Computed values

When Sc₃₁NbAg₃₂ [Im-3m, no. 229] (spin-paired calculation) is calculated with r²SCAN, the enthalpy of formation is -0.23 eV atom⁻¹.
We ran G₀W₀@r2SCAN on Cs₂BaP₂O₇ [P2₁/c, no. 14] and found that its calculated electronic energy gap Eg in the G0W0 approximation is 7.99 eV.
We ran r2SCAN+rVV10 on RbBa₄Sb₃O [I4/mcm, no. 140] and found that its compression modulus is 28 GPa.
As measured, GaAs (F-43m) has a band gap of 1.42 eV (sphalerite, 298 K). We ran r2SCAN+rVV10 on zinc-blende GaAs [F-43m, no. 216] and found that its calculated smallest direct gap is 1.03 eV.
When CaNb2O4 [Pbcm] is calculated with r2SCAN+rVV10, the elongation of the equilibrium crystal shape is 1.023, the flatness of the equilibrium crystal habit is 1.19, the fraction of the Wulff shape covered by the predominant {hkl} family is 27 %, the Wulff-shape surface energy Σγ_hkl A_hkl/ΣA_hkl is 1.89 J/m2, the E_form (5 nm NP) is -2.787 eV atom⁻¹ and the sphericity (Wulff construction) is 0.93.
We ran r²SCAN on a (100) slab of Hf₂NiP [P2₁/m, no. 11] (spin-paired calculation) and found that its E_surf is 2.14 J/m2.
When GaNbO4 (C2) is measured, the volume is 12.59 Å³/atom (diffraction). We ran HSE06 on GaNbO₄ [C2/m, no. 12] and found that its cell volume per atom is 12.4 Å³ per atom.
When Mg₄Pt₂AlSi [P-6m2, no. 187] is calculated with r²SCAN, the compression modulus is 103 GPa.
We ran r²SCAN on a (201) slab of Sc₄Sb₃Se [Cmmm, no. 65] (remark: on (201), next to Sb and Sc) and found that its activation barrier Ea for H₂(ads) dissociation calculated with the r2SCAN functional is 1.59 eV, its DFT-r2SCAN reaction barrier for H₂ dissociation starting from the free molecule and clean surface is 1.389 eV and its r2SCAN transition-state energy for H₂ dissociation is 1.39 eV.
When BiTaO4 (P-1) is measured, the band gap is 2.77 eV (powder, UV-visible diffuse reflectance). When BiTaO4 (phase not stated) is measured, the density is 9.149 g/cm³ (from XRD lattice parameters). When BiTaO4 [Pnna] is calculated with r2SCANh, the calculated smallest direct gap is 4.40 eV, the ρ is 9.12 g/cm^3 and the energy relative to competing phases is -37 meV atom⁻¹.
We ran r²SCAN on LaCuOTe [P4/nmm, no. 129] and found that its cell volume per atom is 20.4 Å³ per atom.
When Ti₄NbSiSb₂ [I4/mcm, no. 140] is calculated with r²SCAN, the compression modulus is 139 GPa.
We ran r²SCAN on a (012) slab of Hf₄BeN₂ [Cmcm, no. 63] and found that its E_surf is 2.30 J/m2.
We ran r²SCAN on ScSi2 [Cmcm] and found that its lowest antisite pair formation energy is 2.87 eV.
We ran band alignment (HSE06, as a correction to r2SCAN+U+rVV10) on a (013) slab of BaY₂NiO₅ [Immm, no. 71] (remark: from the mean of two faces 0.6 eV apart; about 1.0 eV more on a face of like energy) and found that its HSE06 hole injection barrier from InP at the lowest-energy surface is -0.48 eV.
We ran r²SCAN on La₃SbN₂ [Pmmn, no. 59] and found that its cell volume per atom is 24.6 Å³ per atom.